First-principles data

Cu2La (P6/mmm, hexagonal) by PBE → volume per atom 21 Å3/atom; vs measured: volume 20.76 Å³/atom (diffraction)
monoclinic GeP by revPBE (remark: it relaxed far from the starting structure) → volume per atom 34 Å3/atom; vs measured: volume 20.75 Å³/atom (90 K, diffraction)